Calculated properties

Task: estimate the r2SCAN+rVV10 result for Br6 Fr2 Gd1 K1 (space group #225).
Answer: energy above the convex hull 9 meV/atom, density 4.63 g/cc and spin-orbit-corrected formation energy per atom -2.078 eV per atom

Task: estimate the r²SCAN result for Co2 Nb1 Rh1 (space group #123).
Answer: ε″ (interband, 0.5 eV) 26, ε″ (interband, 0.75 eV) 19, ε″ (interband, 1 eV) 17, ε″ (interband, 1.25 eV) 26, ε″ (interband, 1.5 eV) 37 and ε″ (interband, 2 eV) 51

Q: What does r²SCAN give for Au1 Na5 O2 Se1 (space group #123)?
A: The energy offset between the first and second valence bands is 0.00 eV.

Q: What does r²SCAN give for Au1 La1 Zn2 (space group #216)?
A: The Fermi-level DOS including spin-orbit effects is 0.42 per eV per atom.

Q: What does r2SCAN+rVV10 give for Ca4 In1 N1 (space group #63)?
A: The size of the N NMR quadrupolar coupling C_Q is 0.818 MHz and the frequency of the uppermost N NQR line is 0.716 MHz.

Task: estimate the r2SCAN + SOC result for Rb2IrH7 (space group C2/c).
Answer: valence-band spin-splitting energy 0.00 meV, spin-splitting parameter α of the valence band 0.00 eV Å, energy separation of the spin-split conduction bands 0.00 meV and conduction-band spin-splitting coefficient α 0.00 eV Å

Q: What does r²SCAN give for N6 Sc1 W2 Y1 (space group #15)?
A: The principal EFG component V_zz at the W site is 21.7 ×10²¹ V/m² and the EFG asymmetry (W) is 0.38.

Q: What does r²SCAN give for Co1 Cu1 Zr2 (space group #225)?
A: The perceptual lightness L* is 73, the CIELAB a* is 3, the b* value is 5 and the chroma C* is 5.

Task: estimate the r²SCAN result for Am1 F10 Rb4 (space group #12).
Answer: atomic volume 19.7 Å^3/atom

Q: What does r²SCAN give for LaAuZn (space group P-6m2)?
A: The mean atoms-in-molecules (AIM) charge on La is 1.53 e, the mean atoms-in-molecules (AIM) charge on Au is -1.31 e and the mean atoms-in-molecules (AIM) charge on Zn is -0.22 e.

Task: estimate the r2SCAN+rVV10 result for IrSBr (space group Pmmn).
Answer: enthalpy of formation -0.43 eV per atom

Task: estimate the r²SCAN result for Hf4 N2 Pd1 (space group #63).
Answer: ε″ (interband, 3 eV) 11 and ε″ (interband, 5 eV) 7.6

Task: estimate the r²SCAN result for As1 Au5 Mg1 (space group #123).
Answer: ε″ (interband, 0.5 eV) 110, ε″ (interband, 0.75 eV) 43, ε″ (interband, 1 eV) 28, ε″ (interband, 1.25 eV) 23, ε″ (interband, 1.5 eV) 20 and ε″ (interband, 2 eV) 11

Q: What does r²SCAN give for silver hexafluoroantimonate(V) (space group #225)?
A: The atomic volume is 20.1 Å^3/atom.
As measured, AgSbF6 (Ia-3) has a volume of 14.70 Å³/atom (diffraction).

Task: estimate the r2SCAN shifted to the HSE06 gap result for Ag1 Ca1 F6 Na2 (space group #1).
Answer: refractive index n (λ → ∞) 1.48, electronic dielectric constant 2.18, RI at 589 nm 1.50, Δn (long-wavelength limit) 0.103, Δn at 589 nm 0.122 and Abbe number V_d 27

Q: What does r²SCAN give for K2NaTlO3 (space group P21/c)?
A: The electron effective mass m* is 0.45 m_0.